Computed values

crystal, symmetry, case, method, remark, result, experimental value
"layered hexagonal AlN alloyed with Sc (41.7% of the cation sublattice), flat layers imposed", -, "0% biaxial strain relative to the wurtzite phase's (0001) plane, one Al28Sc20N48 SQS cell", DFT-r2SCAN, not checked against measurements, a-axis length 3.307 Å; lattice parameter c 4.508 Å, -
rock salt AlN with Ca on 16.7% of the cation sites and Ti on 16.7% of the cation sites, -, "stress-free, one quasi-random Al32Ca8Ti8N48 cell", DFT-r2SCAN, not checked against measurements, a-axis length 4.242 Å, -
perovskite CaTiO3 with 1 Al for Ti and 1 interstitial H in 8 formula units, -, "lowest arrangement found, stress-free, space group P1, pseudocubic axes a ≤ b ≤ c", DFT (LDA), not checked against measurements, unit-cell dimension a 3.757 Å; cell length b 3.767 Å; c 3.769 Å; volume per formula unit 53.32 Å³; average bond angle at the anions bridging octahedra 153.0 deg; largest absolute difference between a cell angle and 90° 1.4 deg, -
zb-GaN:Nd with Nd on 33.3% of cation sites, -, "zero pressure, one Ga32Nd16N48 SQS", DFT-PBEsol, not checked against measurements, a-axis length 4.794 Å, -
polarite (PdBi), -, lattice parameters b < a < c, DFT-r2SCAN, -, unit cell dimension a 8.761 Å; b-axis length 7.305 Å; c 10.726 Å, "a = 8.707, b = 7.203, c = 10.662 Å (diffraction, on the paper's own axes)"
wurtzite AlN co-doped with Ca (25% of cation sites) and Hf (25% of cation sites), -, "zero pressure, one Al24Ca12Hf12N48 SQS", DFT-HSE06, not checked against measurements, a-axis length 3.421 Å; lattice parameter c 5.154 Å, -
wurtzite AlN with Sc on 8.33% of the cation sites, -, "(0001) film at -1% biaxial strain, one quasi-random Al44Sc4N48 cell", DFT-PBEsol, not checked against measurements, a-axis length 3.119 Å; lattice parameter c 5.030 Å, -
"layered hexagonal GaN alloyed with Sb (8.33% of the cation sublattice), flat layers imposed", -, "zero pressure, one Ga44Sb4N48 SQS", r2SCAN+rVV10, not checked against measurements, a-axis length 3.365 Å; lattice parameter c 4.737 Å, -
wurtzite AlN co-doped with Zn (25% of cation sites) and Ge (25% of cation sites), -, "zero pressure, one Al24Zn12Ge12N48 SQS", DFT-HSE06, not checked against measurements, a-axis length 3.149 Å; lattice parameter c 5.092 Å, -
4-formula-unit SrTiO3 perovskite supercell with 1 Ba substituted for Sr, -, "(110) film at -2% biaxial strain, space group Pmm2, pseudocubic axes a ≤ b", DFT (LDA), not checked against measurements; for one orientation of the dopants, unit-cell dimension a 3.868 Å; cell length b 3.868 Å; c 3.802 Å; volume per formula unit 56.84 Å³; average bond angle at the anions bridging octahedra 172.2 deg; largest absolute difference between a cell angle and 90° 1.9 deg, -
wurtzite-type Al0.75Sc0.25N containing Si at 6.25% of cation sites and charge-balancing cation vacancies at 2.08% of cation sites, -, "(0001) layer biaxially strained by +3%, one Al32Sc12Si3N48 quasirandom cell, no configurational averaging", r2SCAN+rVV10, not checked against measurements, a-axis length 3.309 Å; lattice parameter c 4.825 Å, -
wurtzite AlN co-doped with Zn (16.7% of cation sites) and Si (16.7% of cation sites), -, "(0001) layer biaxially strained by -1%, one Al32Zn8Si8N48 quasirandom cell, no configurational averaging", DFT (LDA), not checked against measurements, a-axis length 3.048 Å; lattice parameter c 4.996 Å, -
polar orthorhombic (Pca21) Hf0.5Zr0.5O2 with Ti on 6.25% of the cation sites, -, "(001) film at +3% biaxial strain, one quasi-random Hf15Zr15Ti2O64 cell", DFT (LDA), not checked against measurements, a-axis length 5.341 Å; b-axis length 5.125 Å; lattice parameter c 4.917 Å, -
zb-Al0.83Sc0.17N:Y with Y on 12.5% of cation sites, -, "zero pressure, one Al34Sc8Y6N48 SQS", DFT (LDA), not checked against measurements, a-axis length 4.522 Å, -
tetragonal Be4B, P4/nmm, -, DFT-r2SCAN, -, unit cell dimension a 3.349 Å; c 6.999 Å, "a = 3.38, c = 7.06 Å (295 K)"
"layered hexagonal ZnO alloyed with Be (8.33% of the cation sublattice), flat layers imposed", -, "zero pressure, one Zn44Be4O48 SQS", r2SCAN+rVV10, not checked against measurements, a-axis length 3.339 Å; lattice parameter c 4.515 Å, -
zinc blende Al0.75Sc0.25N with Gd on 8.33% of the cation sites, -, "stress-free, one quasi-random Al32Sc12Gd4N48 cell", DFT-r2SCAN, not checked against measurements, a-axis length 4.573 Å, -
perovskite CaTiO3 with 1 Ca for Ti and 1 O vacancy in 8 formula units, -, "lowest arrangement found, stress-free, space group P1, pseudocubic axes a ≤ b ≤ c", r2SCAN+rVV10, not checked against measurements, unit-cell dimension a 3.839 Å; cell length b 3.843 Å; c 3.872 Å; volume per formula unit 57.11 Å³; average bond angle at the anions bridging octahedra 152.1 deg; largest absolute difference between a cell angle and 90° 1.4 deg, -
wurtzite AlN alloyed with Y at 8.33% of the cation sites, -, "(0001) layer biaxially strained by -3%, one Al44Y4N48 quasirandom cell, no configurational averaging", r2SCAN+rVV10, not checked against measurements, a-axis length 3.071 Å; lattice parameter c 5.123 Å, -
LaErO3 (perovskite), -, "Pnma, cell relaxed at zero pressure, pseudocubic frame with a ≤ b ≤ c", DFT (LDA), this method missed its lab check, unit-cell dimension a 4.149 Å; cell length b 4.149 Å; c 4.152 Å; volume per formula unit 71.42 Å³, -
"layered hexagonal ZnO alloyed with Mg (33.3% of the cation sublattice), flat layers imposed", -, "+2% biaxial strain relative to the wurtzite phase's (0001) plane, one Zn32Mg16O48 SQS cell", DFT (LDA), not checked against measurements, a-axis length 3.269 Å; lattice parameter c 4.519 Å, -
cubic rocksalt (B1) Al0.83Sc0.17N with 8.33% lutetium substitution on the cation sublattice, -, "zero pressure, one Al36Sc8Lu4N48 SQS", DFT-PBEsol, not checked against measurements, a-axis length 4.201 Å, -
HfPtAl, P-62m, -, DFT-r2SCAN, -, unit cell dimension a 6.720 Å; c 4.005 Å, -
cubic NaCl-structured GaN with anion-site O (6.25% of anion sites) compensated by cation-site vacancies (2.08% of cation sites), -, fully relaxed Ga47N45O3 supercell, DFT-PBEsol, not checked against measurements, a-axis length 4.221 Å, -
layered hexagonal (held flat) GaN with Ca on 25% of the cation sites and Zr on 25% of the cation sites, -, "stress-free, one quasi-random Ga24Ca12Zr12N48 cell", DFT (LDA), not checked against measurements, a-axis length 3.579 Å; lattice parameter c 4.628 Å, -
polar orthorhombic (Pca21) Hf0.5Zr0.5O2 with La on 6.25% of the cation sites and compensating vacancies on 1.56% of the O sites, -, "(111) film at +2% biaxial strain, one quasi-random Hf15Zr15La2O63 cell", DFT-r2SCAN, not checked against measurements, a-axis length 5.342 Å; b-axis length 5.123 Å; lattice parameter c 5.155 Å, -
GaN (wurtzite), -, "(0001) film, biaxial in-plane strain of -2%", DFT-r2SCAN, not checked against measurements, a-axis length 3.120 Å; lattice parameter c 5.236 Å, -
zinc blende ZnO with uncompensated vacancies on 4.17% of the O sites, -, fully relaxed Zn48O46 supercell, DFT-r2SCAN, not checked against measurements, a-axis length 4.525 Å, -
SrCu2Sb2, P4/nmm, -, DFT-r2SCAN, -, unit cell dimension a 4.562 Å; c 10.773 Å, "a = 4.516, c = 10.901 Å (CaBe2Ge2-type tetragonal, 300 K, powder XRD)"
layered hexagonal AlN (constrained planar) with 16.7% of the cations replaced by Sc in complete columns along the c axis, -, fully relaxed Al40Sc8N48 supercell, DFT (LDA), -, a-axis length 3.333 Å; lattice parameter c 4.200 Å, -
polar orthorhombic (Pca21) ZrO2 with La on 6.25% of the cation sites and compensating vacancies on 1.56% of the O sites, -, "(111) film at -3% biaxial strain, one quasi-random Zr30La2O63 cell", DFT-r2SCAN, not checked against measurements, a-axis length 5.251 Å; b-axis length 5.068 Å; lattice parameter c 5.128 Å, -
N-doped Pca2₁ Hf0.5Zr0.5O2 with N substituting on 6.25% of the anion sublattice and compensating O vacancies on 3.12% of O sites, -, "zero pressure, one Hf16Zr16O58N4 SQS", DFT-PBEsol, not checked against measurements, a-axis length 5.203 Å; b-axis length 5.058 Å; lattice parameter c 5.073 Å, -